Calculated properties

formula & space group & theory & result & experiment \\
\hline
ordered CaLaAgSe₀.₅S₂.₅ & Cm & r2SCAN & mass density 4.577 g cm⁻³; mean nearest-neighbour (NN) spacing 2.746 Å; a-axis length 18.39 Å; lattice constant b 4.012 Å; unit-cell edge length c 8.263 Å; interaxial angle β in the conventional cell 104.6 degrees & - \\
MnNiCu & I4mm & r2SCAN & mass density 8.167 g cm⁻³; mean nearest-neighbour (NN) spacing 2.484 Å; a-axis length 2.950 Å; unit-cell edge length c 8.279 Å; average Mn-site bond length (10 nearest neighbors) 2.556 Å & - \\
BaSe₃ & Cmcm & r2SCAN & mass density 4.529 g cm⁻³; mean nearest-neighbour (NN) spacing 2.596 Å; a-axis length 8.451 Å; lattice constant b 10.81 Å; unit-cell edge length c 6.010 Å; minimum nearest-neighbour distance for Ba 3.289 Å & BaSe3 (BaS3 type, P-421m): density = 5.52 g/cm³ (X-ray powder diffraction) \\
SrCa₂Ni₃Si₆ & C2/m & r2SCAN & mass density 3.954 g cm⁻³; mean nearest-neighbour (NN) spacing 2.505 Å; a-axis length 6.711 Å; lattice constant b 11.63 Å; unit-cell edge length c 5.952 Å; interaxial angle β in the conventional cell 112.2 degrees & - \\
La₃AlO & Pm3̄m & r2SCAN & mass density 5.967 g cm⁻³; mean nearest-neighbour (NN) spacing 2.728 Å; a-axis length 5.039 Å; average Al-site bond length (12 nearest neighbors) 3.563 Å & a = 5.032 Å (X-ray powder diffraction) \\
CaLaAg₂ & Fm3̄m & r2SCAN & mass density 6.217 g cm⁻³; mean nearest-neighbour (NN) spacing 3.247 Å; a-axis length 7.499 Å; average Ca-site bond length (6 nearest neighbors) 3.247 Å & - \\
MoPd₃ & I4/mmm & PBEsol & mass density 11.88 g cm⁻³; mean nearest-neighbour (NN) spacing 2.707 Å; a-axis length 3.829 Å; unit-cell edge length c 7.918 Å; average Pd-site bond length (12 nearest neighbors) 2.738 Å & - \\
ordered SrAuAs₀.₅P₀.₅ & Amm2 & PBEsol & mass density 7.609 g cm⁻³; mean nearest-neighbour (NN) spacing 2.637 Å; mean P–neighbor distance (2 nearest neighbors) 2.379 Å; mean As–neighbor distance (2 nearest neighbors) 2.495 Å & - \\
Ru₃RhSn₈ & P422 & r2SCAN & mass density 9.568 g cm⁻³; mean nearest-neighbour (NN) spacing 2.785 Å; a-axis length 6.398 Å; unit-cell edge length c 5.748 Å; mean Ru–neighbor distance (10 nearest neighbors) 2.806 Å; mean Rh–neighbor distance (10 nearest neighbors) 2.819 Å & - \\
ordered In₀.₅Ga₀.₅As₀.₅P₀.₅ & R3m & r2SCAN & mass density 4.908 g cm⁻³; mean nearest-neighbour (NN) spacing 2.429 Å; a-axis length 4.080 Å; unit-cell edge length c 40.90 Å; average P nearest-neighbor distance 2.325 Å; average As nearest-neighbor distance 2.325 Å & - \\
Mn2RhB2 & Cmmm & r2SCAN & mass density 7.775 g cm⁻³; mean nearest-neighbour (NN) spacing 2.057 Å; a-axis length 2.976 Å; lattice constant b 10.94 Å; unit-cell edge length c 3.075 Å; average Rh-site bond length (2 nearest neighbors) 2.253 Å & - \\
MoRu₂Co & P4/mmm & r2SCAN & mass density 11.29 g cm⁻³; mean nearest-neighbour (NN) spacing 2.643 Å; a-axis length 3.760 Å; unit-cell edge length c 3.715 Å; average Mo-site bond length (12 nearest neighbors) 2.648 Å & - \\